DFT results

U₂Pt₂In (P4/mbm), (100) slab, 11.5 Å film by LDA (remark: not the ground state) → D(E) averaged from about 0.2 eV below to about 0.2 eV above E_F 2.880 states/eV per atom, spin polarization P close to the Fermi level 66.84 %, largest atomic spin magnetic moment 2.273 μ_B
bismuth tantalate (P1̄), Zn_{Bi} (site 2 of 2), 1 in 4 by r2SCAN → theoretical largest E_g near the Fermi energy 3.103 eV, theoretical highest occupied to lowest unoccupied eigenvalue gap 0.000 eV; vs observed: undoped BiTaO4 (P-1): band gap 3.06 eV (powder, UV-vis diffuse reflectance)
TiNbGe (I4/mmm) by vdW-DF2 → D(E) averaged from about 0.2 eV below to about 0.2 eV above E_F 0.567 states/eV per atom
ordered ZnSiP₁.₅As₀.₅ (C2), Sn_{As}, 1 in 4 by PBEsol (remark: doubtful) → total spin magnetic moment of the cell 0.101 μ_B, largest atomic spin magnetic moment 0.026 μ_B
Al₄Zr₂C₅ (R3̄m), P_{C} (next to 5 Al), 5% P by r2SCAN → lattice parameter a 3.366 Å, lattice parameter c 41.53 Å, mean dopant–neighbour distance over the 5 closest atoms 2.266 Å, change in cell volume per atom 2.682 %
Hf2ZrC2N (P-3m1), (10-10) surface, 5.6 Å film by PET-OMat-S (machine-learned potential) → surface energy 3.38 J m⁻²
Nb₃In (P4/mmm), Ga_{In}, 1 in 8 by PBEsol → ΔE_sub -0.43 eV
CdHg₆SeTe₄S₂ (Cm) by HSE06 → theoretical energy gap 0.00 eV
CaPt₂O₄ (P4₂/mmc), neutral Nᵢ, 28-atom cell, from the pure elements by mBEEF (remark: doubtful: it includes the strain energy of another functional's geometry) → defect formation energy 2.74 eV
Mg₄RhAu₂Ag (R3̄m), neutral v_{Au}, 32-atom cell, from the pure elements by HSE06 (remark: doubtful: it includes the strain energy of another functional's geometry) → defect formation energy 1.60 eV
In2S3 (P-1), P substituting for S (site 1 of 3), 1 in 18 by r2SCAN → largest atomic spin magnetic moment 0.251 μ_B
V₈Ga₂PbSi (I4/mmm) by rSCAN → D(E) averaged from about 0.4 eV below to about 0.4 eV above E_F 0.705 states/eV per atom
Zr₆AuSn (Pm3̄), Sb_{Sn}, 1 in 4 by MS-PBEl → D(E) averaged from about 0.4 eV below to about 0.4 eV above E_F 0.839 states/eV per atom
Pd₂Bi (Cmc2₁) by PBEsol → atomic volume 18.5 Å³ per atom
TaNb3AsP3 (Cm), neutral As-on-Nb antisite (site 1 of 6), 32-atom cell by PBEsol → D(E) averaged from about 0.4 eV below to about 0.4 eV above E_F 0.352 states/eV per atom
Hf₂ZrN (Cmmm), O_{N}, 1 in 9 by PBEsol → D(E) averaged from about 0.4 eV below to about 0.4 eV above E_F 0.510 states/eV per atom
Cu3Au-type Ni₃Sn, (111) slab, 6.4 Å film by PBEsol → D(E) averaged from about 0.2 eV below to about 0.2 eV above E_F 1.348 states/eV per atom
InAl₂NP₂ (Imm2), (100) slab, 5.6 Å film by HSE06 → theoretical minimum direct band gap 1.798 eV
BaSrAu4 (P6/mmm), (11-20) surface, 7.1 Å film by r2SCAN → surface energy 0.78 J m⁻²
Mg2GeO4 (Fd-3m), P substituting for O, 1 in 32 by PBEsol → total spin magnetic moment of the cell 1 μ_B, largest atomic spin magnetic moment 0.370 μ_B
LuHCl, O_{H} in a sheet, 1 in 8 by PBEsol (remark: doubtful) → ΔE_sub -4.69 eV
UCu2P2 (P-3m1), (11-20) surface, 3.8 Å film by r2SCAN → surface energy 1.14 J m⁻²
PdNi₇Ge₂Si₆ (Pm) by vdW-DF2 → D(E) averaged from about 0.4 eV below to about 0.4 eV above E_F 0.300 states/eV per atom
Zr2AuAl2 (C2/m) by rev-vdW-DF2 → E_form -0.60 eV atom⁻¹